Se3Te2 in #9
functional: M06-2X
computed smallest direct gap: 3.961 eV
expt.: Te0.4Se0.6 (alloy, P3121): band gap 1.25 eV (film, transmittance and reflectance)

C3Si7 in #8, (001) in-plane biaxial strain of +0.8%
functional: PET-OMat-S (machine-learned potential)
volume: 14 Å³/atom

FeCo2NiPd intermetallic in #1
functional: PBEsol+DMFT
largest lasting moment of a d shell in the paramagnet: 2.240 μB
largest instantaneous moment of a d shell: 2.603 μB

LuHBrI in P-3m1, P-3m1 order with 15% unlike pairs
functional: HSE06+D3
density: 6.633 g/cm³
mean distance to the nearest neighbour: 2.592 Å
lattice constant a: 3.831 Å
lattice constant c: 30.15 Å